Computed values

With PBE+D3, we obtain for trigonal In3P2As (No. 156) (ε_biax = -2% in the (0001) plane) an atomic volume of 26.1 Å³/atom. Measurements on unstrained Sr2ZnN2 (I4/mmm) find a volume of 19.24 Å³/atom (diffraction). With LDA, we obtain for tetragonal Sr2ZnN2 (No. 139) (ε_biax = +1% in the (100) plane) an atomic volume of 18.2 Å³/atom. Calculations on rhombohedral Si5C3Ge2 (No. 160) with PET-OMAD-S (machine-learned potential) yield an atomic volume of 13.8 Å³/atom. With PBE, we obtain for rhombohedral InAlZnO4 (No. 160) (ε_biax = +1% in the (0001) plane) an atomic volume of 11.8 Å³/atom. Experiment gives GeTe (Fm-3m) a volume of 26.81 Å³/atom (diffraction). With PBE, we obtain for alpha-GeTe (R3m) an atomic volume of 27.9 Å³/atom. With MACE-MPA-0 (machine-learned potential), we obtain for monoclinic ordered Sn0.25Ge0.5Si0.25O2 (No. 12) (ε_biax = +1.5% in the (001) plane) an atomic volume of 10.1 Å³/atom. Calculations on rhombohedral Ti2NbTa2C5 (No. 160) with PET-OMAD-S (machine-learned potential) yield an atomic volume of 10.5 Å³/atom. With r2SCAN, we obtain for tetragonal CdSnO2 (No. 129) (at p = 4.5 GPa) an atomic volume of 18.6 Å³/atom. With PBEsol, we obtain for NbMo (Cmm2) an atomic volume of 16.3 Å³/atom. With MACE-MPA-0 (machine-learned potential), we obtain for HfTaSi (Pnma) an atomic volume of 17.4 Å³/atom. Calculations on Eu2SnTiO6 (P4/mmm) with PBEsol yield an atomic volume of 12.5 Å³/atom. Calculations on monoclinic ZrSi5N8 (No. 6) with GFN1-xTB (tight binding) yield an atomic volume of 12.0 Å³/atom.